r2SCAN+rVV10 run on Ge1 Te1 Zr1 [#129] finished: atomic volume = 23 A^3/atom; vs experimental value: volume = 21.42 Å³/atom (diffraction)
r2SCAN, of the electrons alone run on Be1 Ge2 Li1 P1 [#156] finished: refr. index = 3.618, birefringence = 0.231
a learned potential, quasi-harmonic to first order, on a structure that the potential relaxed and DFT didn't run on N3 Nd4 S1 [#221] finished: direction-averaged linear CTE at 300 K (MLIP) = 16.0 ppm/°C, mean αL (ML potential, 300–1000 K) = 16.7 ppm/°C, MLIP-predicted mode-averaged Gruneisen parameter at T = 300 K = 2.98, MLIP-predicted isochoric thermal pressure coefficient at 300 K = 6.11 MPa/K, axial thermal expansivity along a at T = 300 K using a machine-learned force field = 16.0 ppm/°C, coefficient of thermal expansion in the b direction at 300 K calculated with a machine learning interatomic potential = 16.0 ppm/°C
r2SCAN with spin-orbit coupling, by independent particles and with the shift to HSE06's gap, at long wavelengths run on F3 S1 Sb1 Sn1 [#1], gap: HSE06, wavelength: 589, thickness: 500 finished: independent-particle refractive index with SOC in the long-wavelength limit = 2.07, static-limit birefringence Δn(0) at the independent-particle level (SOC included) = 0.184